Simulation summary

compound  symmetry  case  measured  theory  remark  result
rhombohedral Ru₄GeSi₃  R3, rhombohedral  -1.5% uniaxial strain along [0001]  -  PBE  -  a 6.749 Å; c lattice constant 8.223 Å; calculated density 8.618 g cm⁻³; avg. NN distance rNN 2.410 Å; minimum first-shell distance around Si 2.406 Å; d_max from Si to its first coordination shell 2.983 Å
cubic Hf₃AlC  Pm3̄m, cubic  -  -  WC  -  DOS within ~0.2 eV of EF 0.486 states/eV per atom
monoclinic Zr₄Se₃S₅  Cm, monoclinic  -  -  PBE+D3(BJ)  -  mean bond length between the Zr site and its 6 nearest neighbours 2.605 Å
TiMoN  I-4m2  -0.8% biaxial strain in the (001) plane  -  r2SCAN  -  strain perpendicular to the (001) plane 0.826 %
3C-SiC  F4̄3m, cubic  +1% biaxial strain in the (001) plane  -  PBEsol  -  wavenumber of the lowest-lying optical phonon at the Brillouin zone centre (negative if imaginary) 773.0 cm⁻¹
filled skutterudite EuRu₄P₁₂  -  -  -  LDA  without LO-TO splitting  highest optical phonon frequency at Γ 437 cm⁻¹
columbite-type SnO₂  -  -  SnO2 (Pbcn): band gap = 3.74 eV (film, optical transmission)  r2SCAN  -  theoretical minimum direct energy gap 1.624 eV
cubic RbO₄Cl  F4̄3m, cubic  on the lattice of CsO4Cl  -  PBE  -  theoretical minimum direct energy gap 4.997 eV
AgCl  -  2D form  -  HSE06  -  E_vac − E_VBM 7.80 eV
monoclinic Ti₃ZrO₈  Pm, monoclinic  on the lattice of Ti3GeO8  -  HSE06  -  theoretical Eg 4.81 eV
VBr₃  -  2D form, +0.5% biaxial strain in its plane  -  PBE  -  max. atomic spin moment ms 1.827 μB
hexagonal Pt₂Si  P6₃/mmc, hexagonal  at 20 GPa  Pt2Si (I4/mmm) at ambient pressure: volume = 15.49 Å³/atom (diffraction)  LDA  -  atomic volume 13.2 Å³/atom